DFT results

[rev-vdW-DF2] PbReSe4 (P3m1, No. 156), at 0.5 GPa: density of states within about 0.2 eV of the Fermi level = 0.761 states/eV per atom, spin polarisation near the Fermi level = 14.85 %, largest spin moment on one atom = 0.754 μB
[GFN1-xTB (tight binding)] CuAu-ordered GaInP2 (P-4m2), +1.6% biaxial strain in the (001) plane: volume = 24.4 Å³ per atom
[DFT (PBE)] zinc-blende HgSe, -1.2% biaxial strain in the (111) plane (remark: without LO-TO splitting): top optical phonon = 115 cm⁻¹ [observed: unstrained HgSe (F-43m): highest zone-centre phonon 132 cm⁻¹ (far-infrared reflectivity)]
[DFT-LDA] In3BN4 (P3m1, No. 156): volume = 12.8 Å³ per atom
[HSE06@PBE] BiPO4 (Cmcm, No. 63), +1.5% biaxial strain in the (010) plane: calculated band gap = 5.21 eV [observed: BiPO4 (P21/c): optical gap 3.8 eV (from a Tauc plot for an indirect gap, at an unstated temperature, by diffuse reflectance, on a powder)]
[DFT (PBEsol)] MgCdZn8O10 (P3m1, No. 156) (remark: doubtful: the gap is so narrow that the bands may be inverted): mean electron mass = 0.15 electron masses
[r2SCAN meta-GGA] Zn6SSe5 (Cm, No. 8): mean distance from the Zn site to its 4 nearest neighbours = 2.433 Å
[GLLB-SC] AlPO4 (I-4, No. 82): calculated smallest direct gap = 10.27 eV
[HSE03] Ge3As4 (P63/m, No. 176): calculated band gap = 0.00 eV
[DFT-LDA] SrAl2TiO6 (R32, No. 155): hole mass (harmonic mean over directions) = 1.302 m_e
[DFT-LDA] Sc4InN5 (Immm, No. 71), +1.2% uniaxial strain along [001]: calculated smallest direct gap = 0.613 eV
[DFT (PBEsol)] GaAl3O6 (Pm, No. 6): lattice constant a = 5.294 Å, lattice constant b = 3.056 Å, lattice constant c = 6.102 Å, density = 4.333 g/cm³, mean distance to the nearest neighbour = 1.879 Å, β of the conventional cell = 106.8 °
[DFT-LDA] layered Li2MnO3, at 9 GPa: net moment = 0.00 μB per atom
[DFT (PBE)] SiGe (R-3m, No. 166), -2% biaxial strain in the (0001) plane: strain normal to the (0001) plane = 0.788 %
[AM05] WSe3 (Pm-3m, No. 221): density of states within about 0.2 eV of the Fermi level = 0.686 states/eV per atom, mean Fermi velocity = 5.920 10⁵ m/s, shear modulus (Hill average) = 31.26 GPa, Young's modulus (Hill average) = 83.29 GPa, elastic constant C11 = 185.4 GPa, elastic constant C12 = 31.46 GPa
[DFT (PBE)] LaNiCu12 (Fm-3c, No. 226): lattice constant a = 11.59 Å
[DFT (PBEsol)] Ga2NP (P3m1, No. 156), at 2.5 GPa: volume = 15.2 Å³ per atom
[GFN1-xTB (tight binding)] 2H-WS2 (remark: doubtful: it relaxed to a cell whose proportions differ from the given one's by over 8%): calculated band gap = 1.85 eV [observed: band gap 1.4 eV (indirect, bulk)]
[DFT-LDA] Rb3As5O9 (P31m, No. 157), on the lattice of Cs3As5O9: mean electron mass = 0.65 electron masses
[DFT (PBE)] Ag2PbSi (P63/mmc, No. 194): density of states within about 0.2 eV of the Fermi level = 0.340 states/eV per atom
[Tersoff (force field)] β-SiC, -0.5% biaxial strain in the (111) plane: volume = 10.0 Å³ per atom [observed: unstrained SiC (F-43m): volume 10.35 Å³/atom (diffraction)]
[DFT (PBE)] NaWOH3 (P-1, No. 2): volume = 11.0 Å³ per atom
[MACE-MPA-0 (machine-learned potential)] InAlNSb (R3m, No. 160), +2% biaxial strain in the (0001) plane: volume = 22.5 Å³ per atom
[DFT (PBE)] Ba2TiPbO6 (P4/mmm, No. 123) (remark: doubtful: it includes the strain energy of another functional's geometry): energy of formation = -2.33 eV per atom
[DFT (PBE)] Zr2Si3C3Sn2 (P3m1, No. 156), at 4 GPa: density of states within about 0.2 eV of the Fermi level = 0.510 states/eV per atom
[DFT (PBE)] LaRhSi3 (I4mm): density = 5.973 g/cm³, mean distance to the nearest neighbour = 2.547 Å, lattice constant a = 4.284 Å, lattice constant c = 9.878 Å, mean distance from the Rh site to its 5 nearest neighbours = 2.395 Å [observed: a = 4.269, c = 9.836 Å (BaNiSn3-type tetragonal, 300 K, powder X-ray diffraction)]
[LDA (VWN)] Sn5Se2Te3 (R-3m), -2.4% uniaxial strain along [0001]: calculated band gap = 0.00 eV
[DFT (PBEsol)] Li2ScVRh4 (R-3m, No. 166): density of states within about 0.2 eV of the Fermi level = 0.603 states/eV per atom
[DFT (PBEsol)] Ga3P2Sb (I-4m2, No. 119): elastic constant C33 = 111.7 GPa, elastic constant C44 = 51.14 GPa, Poisson's ratio (Hill average) = 0.250, Vickers hardness (empirical estimate) = 6.433 GPa, longitudinal speed of sound in a polycrystal = 5.163 km/s, transverse speed of sound in a polycrystal = 2.981 km/s
[DFT (PBEsol)] ZrGeO4 (Cmmm, No. 65), at 3 GPa: lattice constant a = 6.505 Å, lattice constant b = 6.643 Å, lattice constant c = 3.051 Å, density = 5.740 g/cm³, mean distance to the nearest neighbour = 1.933 Å, shortest distance from Zr to its first shell of neighbours = 2.053 Å
[WC] cubic perovskite YAlO3 (Pm-3m), at 10 GPa: calculated smallest direct gap = 3.444 eV
[DFT (PBE)] La10Ge3Si3 (P-62m, No. 189), on the lattice of Y10Ge3Si3: density of states within about 0.4 eV of the Fermi level = 0.912 states/eV per atom